First-principles data

PBEsol run on YCr5Fe7 (Imm2), -2% biaxial strain in the (001) plane finished: atomic volume = 11.6 A^3/atom
PBE run on HfTi2SrO6 (R32) finished: atomic volume = 11.9 A^3/atom
r2SCAN+rVV10 run on ordered Sn0.5Ge0.5O (P4/nmm), +4.5% equibiaxial strain in (001) finished: atomic volume = 16.4 A^3/atom
MACE-MPA-0 (machine-learned potential) run on Ti2TaBa3O9 (P4/mmm), +3% uniaxial strain parallel to [110] finished: atomic volume = 13.8 A^3/atom
PBEsol run on bcc Nb finished: atomic volume = 17.7 A^3/atom; vs measured: volume 18.56 Å³/atom (diffraction)
PET-OMat-S (machine-learned potential) run on NiMn (Amm2) finished: atomic volume = 10.8 A^3/atom; vs measured: NiMn (P4/mmm): volume 11.89 Å³/atom (diffraction)
PBE+rVV10L run on ordered W0.5Mo0.5N (P-3m1), +2.4% equibiaxial strain in (0001) finished: atomic volume = 10.4 A^3/atom
LDA run on LiF (Fm-3m) finished: atomic volume = 7.4 A^3/atom; vs measured: volume 8.17 Å³/atom (diffraction)
PBEsol run on Mn2Ti (P63/mmc), +1.5% uniaxial strain parallel to [1-100] finished: atomic volume = 12.2 A^3/atom; vs measured: unstrained Mn2Ti (P63/mmc): volume 13.38 Å³/atom (diffraction)
PBEsol run on SnMgN2 (P3m1), P = 16 GPa finished: atomic volume = 12.7 A^3/atom
PBEsol run on PtMg2 (P6222) finished: atomic volume = 18.6 A^3/atom
SevenNet-l3i5 (machine-learned potential) run on SnAgAu2 (P-6m2), +1.6% equibiaxial strain in (0001) finished: atomic volume = 23.0 A^3/atom
PBEsol run on Ni4LuP2 (P42/mnm) finished: atomic volume = 12.2 A^3/atom
MACE-MPA-0 (machine-learned potential) run on cubic perovskite ScLaO3 (Pm-3m) finished: atomic volume = 13.5 A^3/atom; vs measured: ScLaO3 (Pnma): volume 13.31 Å³/atom (diffraction)
PBE run on ordered Ga0.5Al1.5O3 (Cm) finished: atomic volume = 10.0 A^3/atom
AM05 run on β-HgS finished: atomic volume = 26.3 A^3/atom; vs measured: volume 25.05 Å³/atom (diffraction)